First-principles data

crystal; symmetry; functional; remark; result; measured
AlCoCu; No. 107; DFT-PBEsol; without LO-TO splitting; highest zone-center phonon 329 cm-1; -
BiSeI (bismuth selenide iodide); No. 62; MACE-MPA-0 (machine-learned potential); -; volume 38.3 Å³/atom; volume 32.34 Å³/atom (293 K, diffraction)